Task: estimate the r2SCAN+U+rVV10 result for VMn2Cl6 [P-31m].
Answer: calculated E_gap 2.76 eV

Q: What does hybrid DFT (HSE06) give for Mg2CaSrSi2 [P4mm]?
A: The calculated E_gap is 0.22 eV.

Q: What does hybrid DFT (HSE06) give for V3Mg2O6 [C2/m]?
A: The calculated E_gap is 1.33 eV.

Q: What does hybrid DFT (HSE06) give for TiCdLu2O6 [Pm]?
A: The calculated E_gap is 4.27 eV.

Q: What does DFT (r2SCAN) give for BeHPO4·5H2O [P1]?
A: The calculated E_gap is 5.75 eV.

Task: estimate the r2SCANh result for YLiSe2 [R-3m].
Answer: calculated E_gap 2.53 eV

Task: estimate the r2SCAN+rVV10 result for zavaritskite (BiOF) [P4/nmm].
Answer: calculated E_gap 3.77 eV
In the lab, BiOF (P4/nmm) shows a band gap of 3.4 eV.

Task: estimate the hybrid DFT (HSE06) result for In2RbSbO6 [P1].
Answer: calculated E_gap 3.99 eV

Task: estimate the hybrid DFT (HSE06) result for Te7Br2 [C2/m].
Answer: calculated E_gap 0.00 eV

Task: estimate the r2SCANh result for MnNaH3 [P4/mmm].
Answer: calculated E_gap 0.00 eV

Q: What does r2SCANh give for WHgRa2O6 [I4/m]?
A: The calculated E_gap is 3.40 eV.

Q: What does hybrid DFT (HSE06) give for TaCsN2 [I-42d]?
A: The calculated E_gap is 3.24 eV.
Experiment gives TaCsN2 (Fd-3m) a band gap of 2.2 eV (powder, diffuse reflectance).

Q: What does hybrid DFT (HSE06) give for TlMg2Br6 [P-1]?
A: The calculated E_gap is 1.88 eV.

Task: estimate the DD-r2SCANH with spin-orbit coupling result for SrKCl3 [R-3].
Answer: calculated E_gap 9.01 eV

Task: estimate the hybrid DFT (HSE06) result for AlMn2RbO6 [R-3].
Answer: calculated E_gap 4.17 eV

Task: estimate the hybrid DFT (HSE06) result for CuBi2O2Br3 [P4/nmm].
Answer: calculated E_gap 1.84 eV

Q: What does hybrid DFT (HSE06) give for HfOSe [P2_13]?
A: The calculated E_gap is 3.41 eV.

Q: What does hybrid DFT (HSE06) give for CuSeCN [P6_3mc]?
A: The calculated E_gap is 3.12 eV.

Task: estimate the DFT (r2SCAN) result for Al2Bi2CaO7 [R32].
Answer: calculated E_gap 3.80 eV

Task: estimate the r2SCAN+rVV10 result for SiCCl2F6 [P2_1].
Answer: calculated E_gap 7.06 eV

Task: estimate the DFT (r2SCAN) result for Ga2Li5 [R-3m].
Answer: calculated E_gap 0.00 eV

Task: estimate the DFT (PBE) result for Rb2Au2Hg [Ibam].
Answer: calculated E_gap 0.71 eV

Task: estimate the DFT (r2SCAN) result for Be4MoTi [F-43m].
Answer: calculated E_gap 0.00 eV

Q: What does HSE06 with spin-orbit coupling give for BiLuNa2S4 [I-4m2]?
A: The calculated E_gap is 0.42 eV.

Q: What does DFT (r2SCAN) give for BiCa2H [R-3m]?
A: The calculated E_gap is 0.85 eV.

Q: What does DFT (r2SCAN) give for AgScSe2 [R-3m]?
A: The calculated E_gap is 1.09 eV.

Q: What does hybrid DFT (HSE06) give for TlRbGeO4 [I-4]?
A: The calculated E_gap is 3.28 eV.

Task: estimate the DFT (r2SCAN) result for Ga4InOsZr [P4/mmm].
Answer: calculated E_gap 0.00 eV

Q: What does hybrid DFT (HSE06) give for AgSrSb [P6_3/mmc]?
A: The calculated E_gap is 0.48 eV.

Q: What does r2SCAN+U give for VO2 [Cm]?
A: The calculated E_gap is 0.12 eV.
As measured, VO2 (monoclinic) has a band gap of 0.7 eV (semiconducting phase below 67 C).

Task: estimate the DFT (r2SCAN) result for TaNiBa2O6 [R-3m].
Answer: calculated E_gap 1.38 eV

Q: What does hybrid DFT (HSE06) give for CdPrCsSe3 [Cmcm] (remark: 4f levels left out)?
A: The calculated E_gap is 2.95 eV.